First-principles data

According to PBE, Ta2MoC3 [I4/mmm] (-3% uniaxial strain along [100]) has a cell length c of 13.41 Å, a D_calc of 12.61 g cm⁻³, a mean nearest-neighbour (NN) spacing of 2.185 Å, a d_min(Mo–first shell) of 2.203 Å, a longest Mo bond length in the first coordination shell of 2.257 Å and a mean transverse strain ε_trans of 0.817 %. In experiments on unstrained CsGa7 (R-3m), a = 6.62, c = 29.045 Å (diffraction). According to PBEsol, rhombohedral CsGa₇ intermetallic [R3̄m] (under uniaxial strain of -1.5% in the [11̄00] direction) has a cell length c of 28.89 Å, a D_calc of 5.651 g cm⁻³, a mean nearest-neighbour (NN) spacing of 2.711 Å, a d_min(Ga–first shell) of 2.541 Å, a longest Ga bond length in the first coordination shell of 2.843 Å and a mean transverse strain ε_trans of 0.388 %. According to PBE, LuGaAl2O6 [R3] (+2.4% biaxial strain in the (10-10) plane) has a cell length c of 14.12 Å, a D_calc of 6.227 g cm⁻³, a mean nearest-neighbour (NN) spacing of 1.932 Å, a d_min(Al–first shell) of 1.871 Å, a longest Al bond length in the first coordination shell of 2.083 Å and an out-of-plane strain ε_⊥ for the (101̄0) orientation of -1.662 %. According to PBE, trigonal tungsten molybdenum nitride (WMoN₂) [P3m1] (+2% equibiaxial strain in (101̄0)) has a cell length c of 6.486 Å, a D_calc of 10.57 g cm⁻³, a mean nearest-neighbour (NN) spacing of 2.032 Å, a d_min(Mo–first shell) of 2.044 Å, a longest Mo bond length in the first coordination shell of 2.086 Å and an out-of-plane strain ε_⊥ for the (101̄0) orientation of -2.252 %. According to r²SCAN, rhombohedral sodium bismuth zirconium oxide (NaBiZr₂O₆) [R3] (+2% equibiaxial strain in (101̄0)) has a cell length c of 14.70 Å, a D_calc of 6.039 g cm⁻³, a mean nearest-neighbour (NN) spacing of 2.117 Å, a d_min(Zr–first shell) of 2.016 Å, a longest Zr bond length in the first coordination shell of 2.268 Å and an out-of-plane strain ε_⊥ for the (101̄0) orientation of -1.252 %. When unstrained CuH (P63mc) is measured, the density is 6.38 g/cm³ (298 K). When unstrained CuH (wurtzite, P63mc) is measured, a = 2.89, c = 4.61 Å (X-ray and neutron diffraction). According to PBEsol, CuH [P63mc] (-2% biaxial strain in the (10-10) plane) has a cell length c of 4.409 Å, a D_calc of 6.981 g cm⁻³, a mean nearest-neighbour (NN) spacing of 1.708 Å, a d_min(H–first shell) of 1.708 Å, a longest H bond length in the first coordination shell of 1.717 Å and an out-of-plane strain ε_⊥ for the (101̄0) orientation of 2.603 %. At the PBE level, rhombohedral gallium aluminum oxide (GaAlO₃) [R3̄] (-1.2% equibiaxial strain in (101̄0)) shows a cell length c of 13.25 Å, a D_calc of 5.181 g cm⁻³, a mean nearest-neighbour (NN) spacing of 1.886 Å, a d_min(Al–first shell) of 1.870 Å, a longest Al bond length in the first coordination shell of 1.982 Å and an out-of-plane strain ε_⊥ for the (101̄0) orientation of 0.830 %. At the r²SCAN level, tetragonal In₂AsSb [P4̄m2] (-1.5% equibiaxial strain in (100)) shows a cell length c of 6.243 Å, a D_calc of 5.670 g cm⁻³, a mean nearest-neighbour (NN) spacing of 2.694 Å, a d_min(As–first shell) of 2.658 Å, a longest As bond length in the first coordination shell of 2.677 Å and an out-of-plane strain ε_⊥ for the (100) orientation of 1.118 %.